Q: What does PBEsol give for orthorhombic Cu<sub>6</sub>GaPb [#25] (ε = -3% along [100], all other strain components zero)?
A: The average distance from each atom to its closest neighbor is 2.530 Å, the shortest Ga–X distance (X in the first shell) is 2.532 Å and the maximum distance from Ga to its first-shell neighbors is 2.817 Å.

Q: What does MACE-MPA-0 (machine-learned potential) give for Heusler LaAg<sub>2</sub>In (+2.25% biaxial strain parallel to (110))?
A: The strain energy is 5.113 meV per atom and the average in-plane normal stress (+ tensile, − compressive) is 1.456 GPa.

Q: What does PBE give for SiO2 [P6322] (remark: doubtful)?
A: The harmonic mean of the directional hole effective masses is 1.686 m0.

Q: What does LDA give for tetragonal Ba<sub>2</sub>BiTaO<sub>6</sub> [#87]?
A: The lowest zone-centre optic mode frequency (negative when imaginary) is -36.69 cm^-1.

Q: What does PET-MAD-S 1.6 (machine-learned potential) give for tetragonal In<sub>4</sub>AsSb<sub>3</sub> [#115]?
A: The enthalpy of formation is -0.3 eV/atom.

Task: estimate the SevenNet-0 (machine-learned potential) result for beta-Ge<sub>3</sub>N<sub>4</sub> [#176] (+1.2% biaxial strain parallel to (0001)).
Answer: strain energy 3.807 meV per atom and average in-plane normal stress (+ tensile, − compressive) 3.949 GPa

Task: estimate the r2SCAN result for monoclinic Sn<sub>3</sub>GeSi<sub>3</sub> [#8] (shear strain of +2.25% between the [001] and [010] directions).
Answer: average distance from each atom to its closest neighbor 2.477 Å, shortest Sn–X distance (X in the first shell) 2.572 Å and maximum distance from Sn to its first-shell neighbors 2.829 Å

Q: What does PBE give for NiAs-type MnSe [P63/mmc]?
A: The maximum site-projected spin moment is 4.050 Bohr magnetons.

Q: What does HSE06@PBE give for a sheet of Ga<sub>4</sub>SeS<sub>3</sub> (uniaxial ΔL/L<sub>0</sub> = +0.8% along the in-plane direction orthogonal to a shortest lattice vector)?
A: The calculated lowest direct bandgap is 3.154 eV.

Q: What does r2SCAN give for Hf2PtNiGe2 [P-4m2] (+2% biaxial strain in the (001) plane)?
A: The average volume per atom is 18 Å³ per atom.

Q: What does SevenNet-0 (machine-learned potential) give for orthorhombic Co<sub>3</sub>Cu<sub>4</sub>Al<sub>5</sub> [#35]?
A: The enthalpy of formation is -0.1 eV/atom.

Task: estimate the PET-OMAD-S (machine-learned potential) result for rhombohedral CdSnAsBi [#160].
Answer: enthalpy of formation 0.0 eV/atom

Task: estimate the PBEsol result for hexagonal Sn<sub>3</sub>Sb<sub>4</sub> [#176].
Answer: second-order elastic constant C<sub>44</sub> 13.08 GPa

Task: estimate the r2SCAN result for monoclinic Na<sub>2</sub>ZnSiO<sub>4</sub> [#7] (+1.2% biaxial strain parallel to (001)).
Answer: maximum distance from Si to its first-shell neighbors 1.646 Å and strain along the (001) plane normal -1.440 %

Q: What does PBEsol give for a sheet of TlI (strained +4.5% along both in-plane axes)?
A: The strain energy is 19.94 meV per atom and the average in-plane stress σ<sub>2D</sub> (+ tensile, − compressive) is 1.103 N/m.

Task: estimate the HSE06 result for rhombohedral SnGeSe<sub>2</sub> [#166] (remark: doubtful: the gap is so narrow that the bands may be crossed or inverted).
Answer: calculated lowest direct bandgap 0.086 eV

Q: What does PET-OMat-S (machine-learned potential) give for Fe3Ni2 [C2/m] (-1.5% uniaxial strain along [001])?
A: The average volume per atom is 11 Å³ per atom.

Q: What does r2SCAN give for monoclinic Au<sub>2</sub>AgInSn<sub>4</sub> [#10]?
A: The Ag-site bond length averaged over the 8 nearest neighbours is 2.851 Å.

Task: estimate the PBEsol result for trigonal Cd<sub>2</sub>HgZn<sub>3</sub>S<sub>6</sub> [#156].
Answer: enthalpy of formation -0.6 eV/atom

Task: estimate the PBEsol result for InMnCl3 [R3m] (remark: not the ground state).
Answer: second-order elastic constant C<sub>44</sub> 15.82 GPa, maximum site-projected spin moment 4.330 Bohr magnetons, polycrystalline Poisson's ratio ν (Hill average) 0.306, aggregate compressional wave velocity V<sub>P</sub> 3.822 km s⁻¹, isotropic aggregate V<sub>S</sub> 2.019 km s⁻¹ and Debye temperature from elastic constants 231.3 K

Q: What does LDA give for KRbSn2O3 [R-3m] (+1.6% biaxial strain in the (0001) plane, other dimensions held) (remark: doubtful)?
A: The total (electronic + ionic) dielectric constant is 14.

Task: estimate the PET-OMAD-S (machine-learned potential) result for zinc-blende HgSe [#216].
Answer: average volume per atom 29 Å³ per atom
Experiment gives HgSe (F-43m) a volume of 28.07 Å³/atom (diffraction).

Task: estimate the revPBE result for AlB2-type NbB<sub>2</sub> [#191].
Answer: average volume per atom 9 Å³ per atom

Q: What does LDA give for CoAuSe4 [P21/c] (-2% biaxial strain in the (001) plane)?
A: The DOS near E<sub>F</sub> (about ±0.4 eV) is 0.543 states/eV per atom.